First-principles data

r2SCAN+D4 run on ZnCdMgO₃ (P3̄m1) (remark: without LO-TO splitting) finished: maximum zone-center phonon frequency (no LO-TO splitting) = 619 1/cm
HSE06 run on ordered Mg₀.₂₅Zn₀.₇₅O (P4̄3m) (remark: without LO-TO splitting) finished: maximum zone-center phonon frequency (no LO-TO splitting) = 553 1/cm
AK13 run on MgTiF6 (C2/m) finished: theoretical smallest valence-to-conduction band gap at the same k-point = 4.997 eV
r²SCAN run on AgScBaS₂Se (Cmcm), P = 3 GPa finished: longest Se–X distance (X = first-shell neighbor) = 2.744 Å, relative volume change = -4.854 %
AM05 run on Sn₂AuRh (P3̄m1) finished: theoretical electronic band gap = 0.00 eV
r2SCAN+SOC run on Heusler Co₂MnGe finished: near-Fermi-level density of states (DOS, window half-width ≈ 0.2 eV) = 0.323 states/eV per atom, highest spin magnetic moment among all atomic sites = 3.261 Bohr magnetons, maximum on-site orbital magnetic moment (absolute value) = 0.021 Bohr magnetons; vs expt.: ordered moment 3.25 μB (for Mn, XMCD)
r²SCAN run on Zn₆SeSTe₄ (I222), ε_biax = -2.4% in the (010) plane finished: theoretical electronic band gap = 0.78 eV
LDA run on osmium disilicide (P4/mmm) (remark: without LO-TO splitting) finished: maximum zone-center phonon frequency (no LO-TO splitting) = 581 1/cm
r²SCAN run on BiScO3 (R3c) finished: theoretical electronic band gap = 3.60 eV
vdW-DF3-opt1 run on ScAuS2 (P3m1) finished: hole effective mass m_h* harmonically averaged over directions = 0.408 mₑ, relative energy vs. the R3̄m polymorph = 117.3 meV/atom
HSE06+BSE run on CuCNSe (R3m), on the lattice of CuCNS finished: refractive index n at 589 nm with electron-hole interaction = 2.541
PBEsol run on MoV₂Nb (C2) finished: ρ_calc = 8.225 g/cm3, average distance from each atom to its closest neighbor = 2.636 Å, mean interatomic distance between vanadium and its 8 nearest neighbouring atoms = 2.675 Å, mean interatomic distance between niobium and its 8 nearest neighbouring atoms = 2.683 Å
HISS+SOC run on Zn₄CdSe₂Te₃ (R3m), ε_[11̄00] = +2%, uniaxial finished: theoretical electronic band gap = 1.16 eV
r²SCAN run on TlInTi2O7 (C2) finished: mean interatomic distance between indium and its 6 nearest neighbouring atoms = 2.176 Å, mean interatomic distance between thallium and its 6 nearest neighbouring atoms = 2.268 Å
PBEsol run on InK₂CsCl₆ (R3) (remark: doubtful) finished: hole effective mass m_h* harmonically averaged over directions = 4.911 mₑ
DD-RSH-CAM run on YSF (P-6m2) finished: theoretical electronic band gap = 3.22 eV
LDA run on ordered Ga₀.₂Al₀.₈As (I4̄m2) finished: m_e* = 0.19 mₑ
revTPSS run on scheelite-type calcium selenate (remark: doubtful: it includes the strain energy of another functional's geometry) finished: ΔH_f = -1.64 eV atom⁻¹; vs expt.: CaSeO4 (phase not stated): formation enthalpy -1120 kJ/mol
PET-OMat-S (machine-learned potential) run on SnMnSr₂O₆ (I4/m) finished: frequency of the lowest Γ-point optical mode (negative values denote imaginary frequencies) = -43.84 1/cm
HSE06 run on Zn₃Au₂CuPd₆ (Cmmm), P = 20 GPa (remark: without LO-TO splitting) finished: maximum zone-center phonon frequency (no LO-TO splitting) = 265 1/cm
HSE06 run on GaLaF₆ (Fm3̄m) finished: lattice parameter along the a axis = 8.448 Å, ρ_calc = 3.554 g/cm3, average distance from each atom to its closest neighbor = 1.952 Å
r²SCAN run on ordered Cd₀.₇₅Hg₀.₂₅Te (R3m), P = 2 GPa (remark: without LO-TO splitting) finished: maximum zone-center phonon frequency (no LO-TO splitting) = 164 1/cm
rMS-RPBEl run on ZnAgCu (P3m1) finished: near-Fermi-level density of states (DOS, window half-width ≈ 0.2 eV) = 0.264 states/eV per atom, ⟨v_F⟩ = 11.18 10⁵ m/s
mBEEF run on C₂Br₄S₂ (P2₁/c) (remark: doubtful: it includes the strain energy of another functional's geometry) finished: ΔH_f = 0.19 eV atom⁻¹
rVV10 run on BiSbSeTe2 (P2/m) finished: average volume per atom = 33.2 Å³ per atom
SevenNet-0 (machine-learned potential) run on VTiZr₂N₄ (I4/mmm) (remark: not the ground state; without LO-TO splitting) finished: maximum zone-center phonon frequency (no LO-TO splitting) = 531 1/cm
PBEsol run on MoNaCl₆ (R3̄) finished: compression modulus = 13 GPa
HSE06 run on AgPdLu₂ (P4/mmm) finished: ΔH_f = -0.69 eV atom⁻¹
WC run on VBaF₆ (R3̄m) finished: magnetic moment per atom = 0.12 μB/atom
r²SCAN run on Co₄NbTaB₄ (Cmmm) finished: average volume per atom = 9.5 Å³ per atom
r²SCAN run on GaZrSc (P4/nmm) finished: ρ_calc = 5.532 g/cm3, average distance from each atom to its closest neighbor = 2.917 Å, lattice parameter along the a axis = 3.150 Å, unit cell dimension c = 12.46 Å, average nearest-neighbor distance at the 12-coordinate Ga site = 3.001 Å
LDA run on Fe₅Mo (C2/m) finished: near-Fermi-level density of states (DOS, window half-width ≈ 0.2 eV) = 0.938 states/eV per atom, electron spin polarization in an energy window around E_F = 7.64 %, highest spin magnetic moment among all atomic sites = 2.123 Bohr magnetons